Computed values

DFT-HSE06 gives CaCdSi [P63/mmc] a computed E_g of 0.0 eV.
revTPSS predicts that Ga4PNSb2 [No. 25] has a density of states N(E) averaged over approximately E_F ± 0.2 eV of 0.161 states/eV per atom.
DFT (LDA) predicts that ordered PdAl0.5Ga0.5Te4 [No. 2] has a density of states N(E) averaged over approximately E_F ± 0.4 eV of 0.469 states/eV per atom.
DFT-r2SCAN predicts that Mg5Ti3 [No. 139] has a density of states N(E) averaged over approximately E_F ± 0.2 eV of 1.171 states/eV per atom.
vdW-DF2 predicts that Ir5Pt [No. 65] (remark: without LO-TO splitting) has a highest phonon wavenumber at q = 0 (without LO–TO splitting) of 165 cm-1.
rev-vdW-DF2 predicts that geversite (PtSb2) (-0.75% biaxial strain in the (001) plane) has a V/N of 23 Å^3/atom. As measured, unstrained PtSb2 (Pa-3) has a volume of 22.28 Å³/atom (diffraction).
MACE-MPA-0 (machine-learned potential) predicts that CdAlSbO [No. 8] has a highest phonon frequency at q = 0 for the cell used in the calculation of 681.2 cm-1.
DFT-r2SCAN gives YSbO3 [No. 160] a V/N of 18 Å^3/atom.
RS-DDH gives h-BN [P63/mmc] (+1.5% uniaxial strain along [1-100], other dimensions held) a computed E_g of 6.2 eV. Experimentally, unstrained BN (hexagonal, P63/mmc) has a band gap of 5.9 eV.
DFT-HSE06 gives LaScO3 [No. 187] an effective mass of electrons of 0.51 mₑ.
optB86b-vdW+U gives SrEuCu2As2 [P-3m1] a total magnetic moment per atom of 1.2 μ_B/atom.
MACE-MPA-0 (machine-learned potential) gives Nb4InB2P [No. 187] a lowest zone-center optical phonon frequency (negative if imaginary) of 82.32 cm-1.
rSCAN predicts that VMnAl2 [No. 216] has a computed E_g^dir of 0.550 eV.
r2SCAN+D3(BJ) gives Hg4At3Br5 [No. 8] an average At nearest-neighbor distance of 2.726 Å and an average Br nearest-neighbor distance of 2.501 Å.
DFT-r2SCAN gives MgCu3In2 [No. 164] an E_f of 0.0 eV per atom.
evGW0@PBEsol predicts that ordered Cd1.5Hg0.5BeTe3 [No. 156] has a computed E_g^dir of 1.226 eV.